Computed values

- Ga1 In1 O4 Si1 (space group P6$_{3}$, No. 173), ISPIN = 1: DFT-r2SCAN cell volume per atom 15.5 A^3/atom
- Br4 K1 Sb1 (space group C2/c, No. 15): r2SCAN+rVV10 cell volume per atom 34.3 A^3/atom
- Li-Mg-Cd compound LiMgCd (space group P3m1, No. 156): DFT-r2SCAN cell volume per atom 19.5 A^3/atom
- cesium lithium oxide (CsLiO) (space group P2$_{1}$/c, No. 14): DFT-r2SCAN cell volume per atom 20.4 A^3/atom
- Rb3IrO4 (space group I4/mmm): DFT-r2SCAN cell volume per atom 20.0 A^3/atom
- magnesium rhodium hydride (MgRhH$_{2}$) (space group P4/mmm, No. 123): r2SCAN+rVV10 cell volume per atom 9.2 A^3/atom
- Br1 Cl3 Cs2 Ge1 (space group Aem2, No. 39): r2SCAN+rVV10 cell volume per atom 35.2 A^3/atom
- TbRu2Sb (space group No. 225): DFT-r2SCAN cell volume per atom 17.6 A^3/atom
- scandium rhodium boride (ScRh$_{3}$B$_{2}$) (space group P6$_{2}$22, No. 180), ISPIN = 1: DFT-r2SCAN cell volume per atom 12.3 A^3/atom
- sodium magnesium phosphide (NaMgP) (space group P4/nmm, No. 129): r2SCAN+rVV10 cell volume per atom 21.1 A^3/atom
- mercury bromide (HgBr$_{2}$) (space group P-3m1, No. 164): r2SCAN+rVV10 cell volume per atom 29.4 A^3/atom; vs experimental value: HgBr2 (Cmc21): volume 32.73 Å³/atom (diffraction)
- Ga1 Sb1 Se1 (space group P3m1, No. 156): r2SCAN+rVV10 cell volume per atom 28.7 A^3/atom
- Br1 Ca1 H1 (space group R-3m, No. 166): r2SCAN+rVV10 cell volume per atom 22.4 A^3/atom; vs experimental value: Br1 Ca1 H1 (P4/nmm): volume 19.62 Å³/atom (diffraction)
- Ti-Pd compound TiPd$_{2}$ (space group Immm, No. 71): DFT-r2SCAN cell volume per atom 15.2 A^3/atom
- AgCd2NbF6 (space group R-3), no spin: vdW-DF3-opt2 cell volume per atom 15.6 A^3/atom
- Sb2 Sn3 Te3 (space group Amm2, No. 38): DFT-r2SCAN cell volume per atom 32.1 A^3/atom
- Ta2BSe2 (space group P-3m1): r2SCAN+D4 cell volume per atom 18.1 A^3/atom
- barium copper selenide (Ba$_{2}$CuSe) (space group Cmcm, No. 63): DFT-r2SCAN cell volume per atom 36.0 A^3/atom
- Ca-Al compound CaAl (space group P2$_{1}$/m, No. 11): DFT-r2SCAN cell volume per atom 27.0 A^3/atom
- barium platinum phosphide (Ba$_{4}$PtP$_{2}$) (space group P4/mmm, No. 123): DFT-PBEsol cell volume per atom 31.9 A^3/atom
- ordered CuSe$_{0.5}$S$_{0.5}$ (space group P-4m2, No. 115): DFT-r2SCAN cell volume per atom 18.6 A^3/atom
- sodium barium arsenide (NaBaAs) (space group F-43m, No. 216): r2SCAN+rVV10 cell volume per atom 34.5 A^3/atom
- B1 Cl1 Hf1 (space group P-3m1, No. 164): DFT-r2SCAN cell volume per atom 15.7 A^3/atom
- scandium hafnium tin boride (Sc$_{2}$HfSnB) (space group P4/mmm, No. 123): DFT-r2SCAN cell volume per atom 19.6 A^3/atom
- O2 Te1 (space group Fdd2, No. 43): DFT-HSE06 cell volume per atom 16.4 A^3/atom; vs experimental value: O2 Te1 (P41212): volume 14.66 Å³/atom (diffraction)
- lithium manganese sulfide (LiMnS$_{2}$) (space group Pnnm, No. 58): DFT-r2SCAN cell volume per atom 16.3 A^3/atom
- Er-Mg-Zr compound Er$_{2}$MgZr (space group Fm-3m, No. 225): DFT-r2SCAN cell volume per atom 26.7 A^3/atom
- WO3N (space group I4mm): r2SCAN+D4 cell volume per atom 19.9 A^3/atom
- MgHf2Mo (space group Fm-3m): DFT-PBEsol cell volume per atom 18.8 A^3/atom
- cesium tin fluoride (CsSnF$_{3}$) (space group R3c, No. 161): rev-vdW-DF2 cell volume per atom 22.5 A^3/atom; vs experimental value: CsSnF3 (P21/c): volume 22.72 Å³/atom (296 K, diffraction)
- AgHg2SbF6 (space group R-3): r2SCAN+rVV10 cell volume per atom 15.5 A^3/atom
- Br1 Ge1 I1 (space group Pmmn, No. 59): r2SCAN+D4 cell volume per atom 33.0 A^3/atom